Calculated properties

Task: estimate the LDA (VWN) result for Ta3VC4 (space group Cmmm) (remark: doubtful: it includes the strain energy of another functional's geometry).
Answer: relative energy E_rel (reference: P21/m ordering) 0.776 meV atom⁻¹

Q: What does PET-OMAD-S (machine-learned potential) give for ordered Pt2Ge0.5Si0.5 (space group P-6m2) (at 2.5 GPa)?
A: The V/N is 14.7 Å^3/atom.

Q: What does revPBE+D3(BJ) give for a nanosheet of AgP2BiSe6 (remark: doubtful)?
A: The harmonic mean of the directional hole effective masses is 1.131 m_0.

Q: What does PET-OMat-S (machine-learned potential) give for ordered Si0.5Ge0.5 (space group P-6m2) (+0.8% uniaxial strain along [11-20])?
A: The lowest zone-centre optic mode frequency (negative when imaginary) is 51.32 cm⁻¹.

Q: What does PBE+D3(BJ) give for WNbS2Te2 (space group P-6m2)?
A: The mean density of states in a window of roughly ±0.2 eV centred on EF is 0.669 states/eV per atom.

Task: estimate the GLLB-SC result for YGa2N3 (space group Cm) (at 2.5 GPa).
Answer: calculated smallest valence-to-conduction band gap at the same k-point 2.627 eV

Task: estimate the LDA result for CoSi2 (space group P6/mmm).
Answer: net magnetization 0.00 μB per atom

Q: What does PBEsol give for Pt3Pd5Si4 (space group P3m1)?
A: The crystallographic density Dx is 11.43 g/cc, the average distance from each atom to its closest neighbor is 2.426 angstrom, the cell parameter a is 3.953 angstrom, the unit-cell parameter c is 13.20 angstrom and the mean first-shell distance at the Pd site is 2.796 angstrom.

Q: What does PET-OMat-S (machine-learned potential) give for delta-WN (space group P-6m2) (+0.5% uniaxial strain along [1-100]) (remark: without LO-TO splitting)?
A: The ω_max(Γ) is 389 cm⁻¹.

Task: estimate the rev-vdW-DF2 result for 1T-HfSe2.
Answer: calculated smallest valence-to-conduction band gap at the same k-point 1.391 eV
Experiment gives it a smallest direct gap of 2.02 eV (1T, reflectivity).

Task: estimate the GW (G0W0 from PBE) result for half-Heusler TaFeSb (space group F-43m) (+1% biaxial strain in the (001) plane).
Answer: calculated energy band gap 0.53 eV
In experiments on unstrained TaFeSb (F-43m), the band gap is 0.53 eV (room-temperature FTIR reflectance).

Q: What does MACE-MPA-0+D3(BJ) (machine-learned potential) give for HfPtSe4 (space group P2/m)?
A: The ΔHf is -0.78 eV atom⁻¹.